Simulation summary

crystal & space group & functional & result & experiment \\
\hline
intermetallic ZnAg & I4$_{1}$/amd, No. 141 & LDA & volume 15 Å³/atom & ZnAg (Pm-3m): volume = 15.72 Å³/atom (diffraction) \\
Pb4GeS3Se2 & I4mm & r2SCAN & calculated band gap 0.8 eV & - \\